Computed values

formula & symmetry & system & observed & theory & remark & volume [Å³ per atom] \\
\hline
Sr3Zr3Sn2C2 & P-4m2, #115 & - & - & RPBE & - & 24.3 \\
CoNi3Si8 & Pm-3m & +0.5% biaxial strain in the (001) plane & - & GFN1-xTB (tight binding) & - & 14.5 \\
LiPtInPb & F-43m, #216 & - & - & GGA-PBEsol & - & 18.8 \\
spinel cadmium thioaluminate & Fd-3m, #227 & - & CdAl2S4 (I-4): volume 22.82 Å³/atom (diffraction) & SevenNet-0+D3(BJ) (machine-learned potential) & - & 19.3 \\
cubic BaTiO3 & Pm-3m & -1.5% biaxial strain in the (001) plane & unstrained BaTiO3 (Pm-3m): volume 12.86 Å³/atom (diffraction) & rigid-ion Morse (force field) & - & 12.7 \\
CoPtNi2Si4 & Pm, #6 & biaxially strained by -2% in the (010) plane & - & GGA-PBE & - & 12.7 \\
CaCoO2 & P4/mmm & -1% uniaxial strain along [100] & - & GGA-PBEsol & - & 11.2 \\
CrPdOSe & Pm, #6 & uniaxially strained by +3% along [100] & - & DFT-LDA & - & 13.7 \\
TiSi6C7 & R3m, #160 & uniaxially strained by +1.5% along [0001] & - & PET-OMat-S (machine-learned potential) & - & 11.0 \\
ordered Ge0.25Si0.75 & P2_1/m, #11 & - & - & GGA-PBE & - & 21.1 \\
ZrNbCN & R3m, #160 & biaxially strained by -1% in the (0001) plane & - & PET-OMat-S (machine-learned potential) & - & 11.7 \\
HfMoNb2N4 & Pmm2 & - & - & PET-MAD-S 1.6 (machine-learned potential) & - & 10.7 \\
Ni3AgInBi & P3m1, #156 & - & - & PET-OMat-S (machine-learned potential) & - & 16.0 \\
PbCoSO & Cmcm, #63 & - & - & GGA-PBE & - & 17.9 \\
ordered Sn0.5Ge0.5Se0.25Te0.75 & Cm, #8 & uniaxially strained by +0.8% along [001] & - & GGA-PBE & - & 29.6 \\
SiCO4 & P2, #3 & biaxially strained by -1.2% in the (010) plane & - & CHGNet 0.3.0 (machine-learned potential) & - & 9.8 \\
VNbO4 & Cm, #8 & - & - & GGA-PBEsol & - & 12.5 \\
rock-salt lithium chloride & - & - & volume 17.00 Å³/atom (diffraction) & GGA-PBE & - & 17.1 \\
T2-phase sodium niobate & - & biaxially strained by +1% in the (110) plane & unstrained NaNbO3 (Pbcm): volume 11.88 Å³/atom (diffraction) & CHGNet 0.3.0 (machine-learned potential) & - & 12.7 \\
hcp ruthenium & - & at 2.5 GPa & Ru (P63/mmc) at ambient pressure: volume 13.57 Å³/atom (diffraction) & GFN1-xTB (tight binding) & - & 13.9 \\
Ag5CuSn2 & Pmm2, #25 & biaxially strained by -2% in the (100) plane & - & GGA-PBE & - & 18.4 \\
InNi3 & Pmmm, #47 & - & - & DFT-LDA & - & 12.2 \\
LaScO3 (lanthanum scandate) & P3m1, #156 & - & LaScO3 (Pnma): volume 13.31 Å³/atom (diffraction) & MACE-MPA-0 (machine-learned potential) & - & 14.3 \\
TiSiGe & C2/m, #12 & biaxially strained by +2.4% in the (001) plane & - & GGA-PBEsol & - & 15.4 \\
GeSi2C2 & R3m & at 1.5 GPa & - & GFN1-xTB (tight binding) & doubtful: it relaxed to a cell whose proportions differ from the given one's by over 8% & 14.0 \\
cubic lead titanate & Pm-3m, #221 & - & PbTiO3 (P4mm): volume 12.63 Å³/atom (diffraction) & GGA-PBEsol & - & 12.1 \\
YSc6InN8 & Cmmm, #65 & biaxially strained by +4.5% in the (001) plane & - & vdW-DF-cx & - & 12.7 \\
CuCrSnS4 & Imma, #74 & - & - & GGA-PBEsol & - & 18.3 \\
Ti3Mo3Al2C4 & P-3m1, #164 & at 8 GPa & - & r²SCAN & - & 12.1 \\
GeZn2PSb & P4mm, #99 & at 1.5 GPa & - & MACE-MPA-0 (machine-learned potential) & - & 21.8 \\
CO2 (carbon dioxide) & P6_222, #180 & - & CO2 (Pa-3): volume 14.82 Å³/atom (150 K, diffraction) & GGA-PBE & - & 8.2 \\
TaWS2Se2 & P3m1 & - & - & PBE+D3(BJ) & - & 19.3 \\